- Ag2CuIn (P3m1), at 2 GPa: DFT-r2SCAN V/N 17.4 A^3/atom
- FeCo3O8 (R-3): DFT-PBE net magnetization 0.21 μB per atom
- AgCu2In (P3m1): DFT-PBEsol formation energy per atom 0.19 eV/atom
- Sc2YGa3N6 (Pm): MACE-MPA-0 (machine-learned potential) V/N 11.3 A^3/atom
- wurtzite zinc monosulfide: DFT-PBE K0 69 GPa [experiment: bulk modulus = 76.4 GPa (single crystal)]
- ordered AlP0.5As0.5 (R3m): HSE06@PBE calculated band gap 2.05 eV
- ScCu2InO4 (C2/m), +1.5% uniaxial deformation along [001]: DFT-PBEsol strain-induced change in total energy 1.120 meV per atom, longitudinal stress in uniaxial tension (+) or compression (−) 2.000 GPa
- Cu2MgSnS4 (copper magnesium tin sulfide) (P-3m1), 6 GPa: SCAN calculated band gap 0.00 eV [experiment: Cu2MgSnS4 (I-42m) at ambient pressure: band gap = 1.6 eV]
- Mn2GaAl2Ge (P4mm), +1.6% biaxial strain in the (001) plane: DFT (LDA) net magnetization 0.67 μB per atom
- Re3Mn3In2C2 (P4mm): DFT-PBE (remark: not the ground state; doubtful: it includes the strain energy of another functional's geometry) formation energy per atom 0.25 eV/atom
- FeRhO4, sheet: DFT (LDA) average DOS within approximately ±0.2 eV of the Fermi level 0.905 states/eV per atom, degree of spin polarisation around EF -21.52 %, highest spin moment of any atom 1.751 μ_B
- ordered W0.5Mo0.5O3 (P21), biaxial ε∥ = +2%, (001) plane: DFT-PBEsol length of lattice vector a 3.979 Å, unit-cell edge length b 7.753 Å, c 7.403 Å, crystal density 5.466 g/cc, average nearest-neighbor distance 1.791 Å, shortest bond length from O to its first coordination sphere 1.731 Å
- HfTiO4 (Pmmm): rSCAN average electron effective mass 0.94 m_e
- ordered Ge2.5Si0.5N4 (Pm), +1.5% uniaxial deformation along [010]: DFT-PBE strain-induced change in total energy 3.054 meV per atom, longitudinal stress in uniaxial tension (+) or compression (−) 5.388 GPa
- NiFe (R-3m): DFT-PBE V/N 11.3 A^3/atom [experiment: NiFe (P4/mmm): volume = 11.49 Å³/atom (diffraction)]
- TaNbO5 (P2/m), biaxial ε∥ = -2.4%, (001) plane: DFT-PBEsol average electron effective mass 0.72 m_e